We ran HSEsol on ThOTe in P4/nmm and found that its calculated VBM–CBM gap is 0.64 eV. When it is measured, the optical gap is 1.45 eV (at an unstated temperature, by optical absorption, on a single crystal).